PET-OMat-S (machine-learned potential) run on ordered Hf0.5Zr0.5C [R-3m, No. 166], Cl replacing C, 1 in 32 finished: substitution energy = -0.28 eV
Stillinger-Weber (force field) run on Cd3HgSe2S2 [Pm, No. 6] finished: Hill shear modulus = 31.98 GPa, E_VRH = 80.98 GPa, maximum phonon frequency at Γ (simulation cell) = 363.8 cm^-1, energy of mixing ΔE_mix (reference states: Cd3HgSe4 and Cd3HgS4, both in space group Pm) = 3.364 meV atom⁻¹
DFT-PBE run on TaW [Pm-3m, No. 221], neutral Ta vacancy defect, 32-atom cell finished: mean outward relaxation of the nearest neighbours around the defect = -0.065 Å, maximum displacement of a host atom from its unrelaxed position = 0.065 Å
TPSS run on ordered Zr0.5Ti0.5O2 [Pmma, No. 51] (remark: doubtful: it includes the strain energy of another functional's geometry) finished: formation energy from the elements = -3.24 eV atom⁻¹ [experimental value: ZrTiO4 (alloy, Pbcn): formation enthalpy = -2024 kJ/mol (298.15 K, oxide-melt solution calorimetry)]
DFT-PBE run on Ba2ZrRuO6 [Fm-3m, No. 225] (remark: doubtful: it includes the strain energy of another functional's geometry) finished: formation energy from the elements = -2.53 eV atom⁻¹
DFT-PBEsol run on vacancy-ordered double perovskite cesium hexachlorostannate(IV), (110) surface plane, 14.6 Å film finished: EA = 4.53 eV
DFT-PBEsol run on TiNbC2 [P4/mmm], neutral O interstitial, 32-atom cell finished: density of states within about 0.4 eV of the Fermi energy = 0.305 states/eV per atom
DFT (LDA) run on ordered Ge0.25Si0.75 (100) [Fmm2, No. 42], 9.7 Å film, hydrogen-capped finished: EA = 3.52 eV
DFT-PBEsol run on Nb5Te4 [I4/m, No. 87] finished: a-axis lattice constant = 10.27 Å, unit-cell parameter c = 3.628 Å [experimental value: a = 10.231, c = 3.719 Å (Ti5Te4 type)]
DFT-r2SCAN run on TiCo3, (111)-oriented film, about 8 Å thick, with Pt for the outermost Co finished: workfunction = 5.29 eV
r2SCAN+D3(BJ) run on tetradymite-type Bi2SeTe2 [R-3m], sheet, 1 layer finished: energy of cleavage = 0.31 J m⁻²
DFT-PBE run on Li3AuS2 (010) [Ibam, No. 72], 11.2 Å film (remark: doubtful: it includes the strain energy of another functional's geometry) finished: γ_surf = 0.49 J m⁻²
PBE+U run on rutile VO2 [P42/mnm], (001) surface, 7.0 Å film finished: net spin moment = 0.33 μ_B/atom
DFT (LDA) run on indium sulphide (In2S3) [R-3, No. 148], (11-20) surface plane, 9.7 Å film finished: VBM depth below vacuum = 6.70 eV
DFT-HSE06 run on InAlP2 [P3m1], (11-20) surface, 8.0 Å film finished: EA = 3.56 eV
DFT-PBE run on TaWN2 [Pmm2, No. 25], F replacing N (next to 4 Ta and 2 W), 25% F finished: density of states within about 0.4 eV of the Fermi energy = 0.503 states/eV per atom
Stillinger-Weber (force field) run on ordered Cd0.5Hg0.5Se [P-4m2, No. 115] finished: Debye temperature derived from elastic moduli = 205.3 K
DFT (LDA) run on Sc3InN4 [R-3m], (11-20) surface, 8.1 Å film finished: VBM depth below vacuum = 3.81 eV
PBE+D3(BJ) run on SnPtS2Se2 [Pm, No. 6], In replacing Sn, 1 in 4 finished: substitution energy = 0.34 eV
DFT-PBEsol run on t-zirconium oxide (100), 3.6 Å film finished: VBM depth below vacuum = 6.16 eV
DFT-PBE run on B2AsSb (11-20) [P3m1, No. 156], 7.1 Å film finished: VBM depth below vacuum = 4.97 eV
DFT-r2SCAN run on MgCd2Zn3O6 (10-10) [P31m, No. 157], 15.3 Å film finished: VBM depth below vacuum = 5.82 eV
PET-OMat-S (machine-learned potential) run on ordered In0.4Al0.6Sb [Cm, No. 8], neutral antisite In on the Al sublattice (site 1 of 3), 30-atom cell, from the pure elements finished: ΔEf = 0.05 eV
DFT-r2SCAN run on In2TeS, sheet (remark: doubtful) finished: VBM depth below vacuum = 5.93 eV